Simulation summary

- B7RuY3 [Cmcm, #63]: r2SCAN volume per atom 12 Å³ per atom
- C5La4 [Pbam, #55]: r2SCAN volume per atom 20 Å³ per atom
- Au5Sb [P-62m, #189]: r2SCAN volume per atom 19 Å³ per atom
- Rh6SiY2 [Fm-3m, #225]: r2SCAN volume per atom 16 Å³ per atom
- F6NiSr [R-3, #148]: r2SCAN+U volume per atom 13 Å³ per atom [lab value: F6NiSr (R-3m): volume = 12.02 Å³/atom (diffraction)]
- V12Ga3Ge [Pmmm]: r2SCAN volume per atom 13 Å³ per atom
- CdCe2Cu2 [C2/m, #12]: r2SCAN volume per atom 23 Å³ per atom
- O8PdRbRu2 [C2/m, #12]: r2SCAN volume per atom 16 Å³ per atom